Formula  Symmetry  System  Functional  Remark  Result  measured
NaAgIn2S4  P2/m  -  HSE06  -  calculated band gap 1.18 eV  -
hexagonal vanadium disilicide  -  -  PBEsol, Reuss's bound at 300 K  -  Reuss bulk modulus at 300 K by PBEsol 179.8 GPa  bulk modulus = 167.2 GPa (single crystal, Hill average of measured single-crystal elastic constants)
Tl2GeTe3  C2/m  -  HSEsol  -  calculated band gap 0.61 eV  -
Mn2Fe3VO8  R-3m  -  r²SCAN+U  -  density 4.88 g/cm³; energy above competing phases 0 meV/atom  -
Mn2FeOF5  Pmn21  -  HSE06  from a coarse k-mesh  mean altermagnetic splitting in HSE06 0.001 eV  -
RhPS  Pmn21  -  PBE  -  density 5.84 g/cm³; energy above competing phases 39 meV/atom; cohesive energy 4.81 eV/atom  RhPS (pyrite type): density = 6.14 g/cm³ (298 K, X-ray density)
ZrNi2Si3  I4/mmm  -  r²SCAN  -  density 5.81 g/cm³; energy above competing phases -11 meV/atom; cohesive energy 5.55 eV/atom; states at Fermi level 0.33 per eV per atom  -
rubidium hydroxide  R3m  -  r²SCAN+rVV10  -  net magnetic moment 0.00 μB/atom  -
ZrWZn  Imma  -  PBE  -  net magnetic moment 0.00 μB/atom  -
potassium hexafluoropalladate(IV)  P-3m1  -  r²SCANh  -  calculated least direct gap 3.85 eV; density 3.83 g/cm³  -
TlLaF4  I41/amd  -  r²SCAN+rVV10  -  net magnetic moment 0.00 μB/atom  -
lithium cobalt arsenate  P21/c  -  HSE06  -  calculated least direct gap 4.12 eV; density 4.45 g/cm³  -
Th2OsSi3  P6/mmm  -  r²SCAN  -  volume 20.7 Å³/atom  -
delafossite AgTaN2  -  -  r²SCAN+rVV10  -  density 9.87 g/cm³; energy above competing phases 225 meV/atom; cohesive energy 5.93 eV/atom  -
TmScTeS2  C2/m  -  HSE06  4f levels left out  calculated band gap 2.01 eV  -
La2ScAlO6  Fm-3m  -  PBE  -  formation energy -3.31 eV/atom  -
calcite-type vanadium(III) borate  R-3c  -  r²SCAN+U+rVV10  -  formation energy -2.64 eV/atom  -
Be2CrF6  P21/c  -  r²SCAN+U+rVV10  -  calculated band gap 3.38 eV  -
Cu3PSeS3  Pmn21  -  r²SCAN+rVV10  -  formation energy -0.32 eV/atom  -
Ba4Pa2O9  C2  no spin  r²SCAN  -  formation energy -3.47 eV/atom  -
Co2Pd5Sn  P4/mmm  -  PBE  -  formation energy -0.18 eV/atom  -
Si3O4Br2Cl2  I41  -  r²SCAN  -  density 1.95 g/cm³; cohesive energy 4.95 eV/atom  -
MgPtAl  Fddd  treated as non-magnetic  PBE  -  volume 17.7 Å³/atom  -
TcP3  Pnma  -  r²SCAN  -  volume 15.4 Å³/atom  -
Tl2AgVSe4  Fddd  -  r²SCAN+rVV10  -  volume 27.5 Å³/atom  -
BaSrZn4P4  P4/mmm  -  PBE0  -  calculated band gap 1.24 eV  -
LaZn4  Cmcm  -  r²SCAN  -  net magnetic moment 0.00 μB/atom  -
ordered HfBr1.5Cl1.5  P-62m  -  r²SCAN+rVV10  -  net magnetic moment 0.00 μB/atom  -
CoCrO3  R-3  -  r²SCAN+U  -  net magnetic moment 0.00 μB/atom  -
MnSbO4  I41md  -  r²SCAN+rVV10  -  density 6.10 g/cm³; energy above competing phases -21 meV/atom  -
Zr2Br3Cl  Pm  gap: HSE06, wavelength: 589, thickness: 500  r²SCAN+rVV10 with independent particles and HSE06's gap, where absorption reaches 1 per μm  by direct transitions alone, 0.52 eV above the indirect gap  photon energy at which absorption reaches 1 per μm 1.11 eV  -
BaSbO2Cl  Cmcm  -  PBE  -  net magnetic moment 0.00 μB/atom  -